Simulation summary

DFT (r2SCAN) run on Pd2CuIn in Fm-3m, #225 finished: density = 10.59 g/cm³, mean distance to the nearest neighbour = 2.711 Å, lattice constant a = 6.261 Å, mean distance from the In site to its 8 nearest neighbours = 2.711 Å
v2-sregTM run on CoNi7B4 in Amm2 finished: magnetic moment = 0.09 μB per atom
hybrid DFT (HSE06) run on TaFe2Al in P4/mmm, #123 finished: elastic constant C44 = 152.2 GPa, Poisson's ratio (Hill average) = 0.210, longitudinal speed of sound in a polycrystal = 6.493 km/s, transverse speed of sound in a polycrystal = 3.936 km/s, elastic Debye temperature = 554.6 K
rSCAN run on gamma-ZrH, biaxially strained by -0.8% in the (001) plane finished: density of states within about 0.2 eV of the Fermi level = 0.461 states/eV per atom, energy relative to the unstrained cell = 1.140 meV/atom, mean in-plane stress, positive in tension = -1.397 GPa
MACE-MPA-0 (machine-learned potential) run on 87R-SiC, +1.5% uniaxial deformation along [1-100] finished: energy relative to the unstrained cell = 3.013 meV/atom, uniaxial stress, positive in tension = 6.131 GPa
PET-OMat-S (machine-learned potential) run on ZrW2TaSi4 in C2/m, #12 finished: bulk modulus = 167 GPa
MACE-MPA-0+D3(BJ) (machine-learned potential) run on 4H-SnS2, +1% uniaxial deformation along [11-20] finished: volume = 22.3 Å³ per atom
hybrid DFT (HSE06) run on BaRuO3 in P21/m, #11 finished: formation energy = -1.67 eV per atom
DFT (PBEsol) run on Mg2Sn5S5Se2 in R3m, #160 finished: formation energy = -0.69 eV per atom
DFT (r2SCAN) run on Cs2PdF3I in Amm2, #38 (remark: doubtful) finished: hole mass (harmonic mean over directions) = 1.300 m_e
rev-vdW-DF2 run on Mn3Pt12Cu in P4/mmm, #123 finished: magnetic moment = 0.79 μB per atom
MN12-SX run on CoRhCl6 in R-3, at 12 GPa finished: computed smallest direct gap = 2.193 eV, largest spin moment on one atom = 0.000 μB
PBEsol+DMFT run on D019 Fe3Ga, +2% strain along the [0001] axis, no transverse cell relaxation finished: largest lasting moment of a d shell in the paramagnet = 1.543 μB, largest instantaneous moment of a d shell = 2.224 μB, mass enhancement of the quasiparticles = 3.970
DFT (PBEsol) run on NpCo2 in Fd-3m, #227, biaxially strained by +0.75% in the (001) plane finished: volume = 12.9 Å³ per atom; vs observed: unstrained NpCo2 (Fd-3m): volume = 14.56 Å³/atom (diffraction)
DFT (PBEsol) run on KSbF6 in Fm-3m finished: bulk modulus = 16 GPa
DFT (r2SCAN) run on SrFeAl2 in Cmcm, #63 (remark: not the ground state) finished: density = 3.733 g/cm³, mean distance to the nearest neighbour = 2.682 Å, lattice constant a = 4.133 Å, lattice constant b = 11.57 Å, lattice constant c = 7.349 Å, mean distance from the Fe site to its 6 nearest neighbours = 2.545 Å
PET-OMat-S (machine-learned potential) run on Ta2MnPd9 in P4/mmm, #123 finished: bulk modulus = 175 GPa
r2SCAN+rVV10 run on LaZr2Ru2 in I4/mmm, #139 (remark: doubtful) finished: density of states within about 0.2 eV of the Fermi level = 0.836 states/eV per atom
DFT (r2SCAN) run on Pb3HfTiMnO9 in P3m1 finished: formation energy = -2.38 eV per atom
PET-OMat-S (machine-learned potential) run on InGa4P2As3 in Imm2, #44, -1% uniaxial deformation along [010] finished: volume = 23.5 Å³ per atom
DFT (PBEsol) run on Pb3Zn3Se5Te in P3m1, #156 finished: volume = 30.1 Å³ per atom
DFT (PBEsol) run on Pt2AgIn4 in R-3m, #166, lattice fixed to that of Ni2AgIn4 finished: bulk modulus = 156 GPa
DFT (PBEsol) run on ZnSbAs in P3m1 finished: elastic constant C33 = 91.82 GPa, elastic constant C44 = 46.62 GPa, Poisson's ratio (Hill average) = 0.294, longitudinal speed of sound in a polycrystal = 4.044 km/s, transverse speed of sound in a polycrystal = 2.184 km/s, elastic Debye temperature = 263.0 K
PBE0-1/3 run on K2ScTlCl6 in R3, #146, ordering with R3 symmetry, 100% of pairs unlike finished: computed band gap = 6.36 eV
OFR2 run on Y4IrTe3 in Cmmm, Imma order (remark: doubtful: it includes the strain energy of another functional's geometry) finished: formation energy = -1.33 eV per atom
PET-OMat-S (machine-learned potential) run on MnCd2 in P4/mmm, #123 (remark: not the ground state) finished: lowest optical phonon at the zone centre (negative if imaginary) = 47.30 cm⁻¹
DFT (PBEsol) run on RbLi3S2 in C2/m, #12 finished: electron effective mass = 0.35 electron masses
MACE-MPA-0 (machine-learned potential) run on CaMgGa2Al in I-4m2, #119 finished: formation energy = -0.35 eV per atom
PBEsol+DMFT run on Ti in P6/mmm finished: largest lasting moment of a d shell in the paramagnet = 0.134 μB, largest instantaneous moment of a d shell = 1.695 μB, mass enhancement of the quasiparticles = 1.210
DFT (LDA) run on Ir2CoPt in P4mm, #99, magnetic configuration: parallel finished: volume = 13.1 Å³ per atom
MACE-MPA-0 (machine-learned potential) run on VFeAs2 in Pmc21, #26 finished: shear modulus (Hill average) = 66.61 GPa, Young's modulus (Hill average) = 170.0 GPa, Poisson's ratio (Hill average) = 0.276, longitudinal speed of sound in a polycrystal = 5.386 km/s, transverse speed of sound in a polycrystal = 2.996 km/s, elastic Debye temperature = 408.7 K
PBEsol+SOC run on IrIn2BiO8 in Cmmm, #65, biaxially strained by +1.6% in the (001) plane finished: magnetic moment = 0.10 μB per atom